Calculated properties

According to DFT-PBE, Cu₂ZnHfO₄ [#164] has a density of states within about 0.2 eV of the Fermi level of 0.565 states/eV per atom, a spin polarisation near the Fermi level of -17.26 % and a largest spin moment on one atom of 0.078 μB.
According to SCAN, MnNi [#187] (remark: not the ground state; doubtful) has a density of states within about 0.2 eV of the Fermi level of 1.321 states/eV per atom and a mean Fermi velocity of 2.894 10⁵ m/s.
According to DFT-PBEsol, HfZrTi₂Si₄ [#6] (ε_[010] = -1.5%, uniaxial) (remark: doubtful: the k-mesh, or the interpolation on it, may be too coarse) has a density of states within about 0.2 eV of the Fermi level of 0.311 states/eV per atom.
At the DFT-PBEsol level, WP [P-6m2] (on the lattice of NbP) shows a density of states within about 0.2 eV of the Fermi level of 0.426 states/eV per atom and a mean Fermi velocity of 6.283 10⁵ m/s.
At the rev-vdW-DF2 level, Co₂PCl [#160] shows a density of states within about 0.2 eV of the Fermi level of 0.490 states/eV per atom, a mean Fermi velocity of 2.403 10⁵ m/s, a spin polarisation near the Fermi level of -13.36 % and a largest spin moment on one atom of 1.567 μB.
As measured, Nd2O3 (P-3m1) has an ordered moment of 1.87 μB (for Nd, give or take 0.1, at 0.28 K, by neutron diffraction, on a polycrystal). At the DFT-PBEsol level, Nd2O3 [P-3m1] shows a density of states within about 0.2 eV of the Fermi level of 2.505 states/eV per atom, a spin polarisation near the Fermi level of 100 % and a largest spin moment on one atom of 2.828 μB.
In experiments on HfC (Fm-3m), the shear modulus is 179 GPa (ceramic, 298 K, self-bonded sintered compact) and the Young's modulus is 460 GPa. In experiments on HfC (rock salt, Fm-3m), the Poisson's ratio is 0.17. At the DFT (r2SCAN) level, HfC [#194] (relaxed from the NiAs structure type) shows a density of states within about 0.2 eV of the Fermi level of 0.201 states/eV per atom, a mean Fermi velocity of 5.015 10⁵ m/s, a shear modulus (Hill average) of 145.3 GPa, a Young's modulus (Hill average) of 358.7 GPa, an energy relative to the rocksalt structure of 547.2 meV/atom and a Poisson's ratio (Hill average) of 0.234.
At the DFT-PBE level, TiZr₂N₃ [#164] shows a density of states within about 0.2 eV of the Fermi level of 0.358 states/eV per atom.